Computed values

compound	space group	case	experiment	theory	remark	result
Laves phase CsBi2	Fd-3m	-	-	HSE06+D3	-	volume 36 Å3/atom
Li4GeS4 (lithium thiogermanate)	No. 62	-	band gap = 4.13 eV (orthorhombic)	rev-vdW-DF2	-	computed lowest direct bandgap 2.45 eV
sulvanite Cu3VS4	No. 215	-	-	r²SCAN	-	highest zone-center phonon frequency with LO-TO splitting 460 1/cm
A15 Nb3Sn	Pm-3n	-	volume = 18.49 Å³/atom (diffraction)	GGA-PBEsol	-	volume 18 Å3/atom
hexagonal rhenium diboride	-	-	C33 = 1023 GPa (hexagonal ReB2 type, 295 K, resonant ultrasound spectroscopy), C44 = 269 GPa (hexagonal ReB2 type, 295 K, resonant ultrasound spectroscopy), C66 = 241 GPa (hexagonal ReB2 type, 295 K, resonant ultrasound spectroscopy)	rVV10	-	elastic stiffness coefficient c33 990 GPa; elastic stiffness coefficient c44 252 GPa; elastic stiffness coefficient c66 242 GPa
wurtz-stannite Cu2MgSiS4	-	-	volume = 18.83 Å³/atom (293 K, diffraction)	r²SCAN+rVV10	-	volume 18 Å3/atom
Ba2InSbSe5	Cmc21	-	volume = 29.56 Å³/atom (153 K, diffraction)	HSE06	-	volume 30 Å3/atom
monazite neodymium phosphate	-	-	-	BLYP	-	elastic stiffness coefficient c33 146 GPa; elastic stiffness coefficient c44 50.2 GPa; elastic stiffness coefficient c66 48.0 GPa
Zr2Ag	No. 139	-	-	HSE06+D3	-	ΔHf -0.1 eV atom⁻¹
ferroelectric sodium nitrite	-	-	formation enthalpy = -358.65 kJ/mol (298 K)	GGA-PBEsol	-	ΔHf -0.9 eV atom⁻¹
Pb4V2O4(Se2O5)(SeO3)4	No. 43	structure from HSE06 relaxation	-	an optimally tuned hybrid with spin-orbit coupling	-	computed lowest direct bandgap 4.54 eV
hcp Y	P63/mmc	-	a = 3.647, c = 5.731 Å (α, hcp)	r²SCAN+rVV10	-	lattice parameter a 3.626 Å; c lattice constant 5.850 Å
PrFe4P12	Im-3	-	-	optB86b-vdW	-	orientation-averaged shear modulus G 121 GPa; effective isotropic Young modulus Y 290 GPa; ν (polycrystalline) 0.200; elastic stiffness coefficient c11 333 GPa; elastic stiffness coefficient c12 74.3 GPa; elastic stiffness coefficient c13 74.3 GPa
InBr3 (indium(III) bromide)	No. 12	-	formation enthalpy = -1.111 eV/atom (298 K)	PET-MAD (a learned potential that was trained on r²SCAN), at its own relaxed structure and not DFT's	-	ΔHf -1.0 eV atom⁻¹
PbCl2-type thorium disulfide	No. 62	-	formation enthalpy = -626.3 kJ/mol (298 K)	PBE0	-	ΔHf -2.3 eV atom⁻¹
413 MAX phase AlTi4N3	-	-	bulk modulus = 216 GPa (powder, synchrotron X-ray diffraction in a diamond anvil cell to 55 GPa)	rev-vdW-DF2	-	bulk elastic modulus 205 GPa
Ni3Sn-type lanthanum trialuminide	-	-	formation enthalpy = -176 kJ/mol (powder, direct calorimetry)	vdW-DF2	-	ΔHf -0.5 eV atom⁻¹
stannite-type copper cobalt tin sulfide	-	-	a = 5.396 Å (tetragonal)	r²SCAN+D4	-	lattice parameter a 5.353 Å; c lattice constant 10.671 Å
zinc-blende indium arsenide	-	-	a = 6.058 Å (298 K)	r²SCANh	-	lattice parameter a 6.091 Å
GaMo4S8	F-43m	-	volume = 17.77 Å³/atom (diffraction)	HSE06+D3	-	volume 17 Å3/atom
Ir2S3 (iridium(III) sulfide)	No. 60	-	-	LAK	-	volume 16 Å3/atom
rock-salt VO	Fm-3m	-	-	GGA-PBEsol	-	spin moment per V atom 1.51 μB
ZrSnS3	Pnma	-	highest zone-centre phonon = 331.5 cm⁻¹ (single crystal, 5 K, Raman)	PBE0	without LO-TO splitting	highest-frequency Γ mode without LO–TO splitting 342 1/cm
Gd(NO3)(OH)2	No. 4	-	-	HSEsol	-	ΔHf -1.6 eV atom⁻¹
Sr5Nb4O15	No. 165	-	volume = 13.30 Å³/atom (293 K, diffraction)	r²SCAN	-	volume 13 Å3/atom
orthorhombic bixbyite manganese(III) oxide	-	-	formation enthalpy = -958 kJ/mol (orthorhombic)	PBE+U	-	ΔHf -1.9 eV atom⁻¹
Be2SiO4	R-3	-	shear modulus = 98.9 GPa (isotropic average of measured elastic constants), C11 = 341.9 GPa (phenacite, single crystal, 298 K), C12 = 148 GPa (phenacite, single crystal, 298 K), C13 = 136 GPa	r²SCAN+rVV10	-	orientation-averaged shear modulus G 103 GPa; effective isotropic Young modulus Y 263 GPa; ν (polycrystalline) 0.273; elastic stiffness coefficient c11 336 GPa; elastic stiffness coefficient c12 144 GPa; elastic stiffness coefficient c13 93.0 GPa
Hg3AsS4Br	No. 186	-	-	B3LYP	it relaxed far from the starting structure	ΔHf -0.2 eV atom⁻¹
CaTiSiO5 (calcium titanium silicate)	No. 15	-	CaTiSiO5 (P21/c): formation enthalpy = -2602.2 kJ/mol (298 K)	LDA	-	ΔHf -3.4 eV atom⁻¹
BiCuOSe (bismuth copper oxyselenide)	No. 129	-	-	GGA-PBEsol	-	elastic stiffness coefficient c33 102 GPa; elastic stiffness coefficient c44 33.9 GPa; elastic stiffness coefficient c66 45.5 GPa
orthorhombic palladium disulfide	No. 61	-	volume = 18.99 Å³/atom (diffraction)	vdW-DF2	-	volume 22 Å3/atom
andradite garnet Ca3Fe2Si3O12	-	-	a = 12.059 Å (andradite)	r²SCAN+D3	-	lattice parameter a 12.026 Å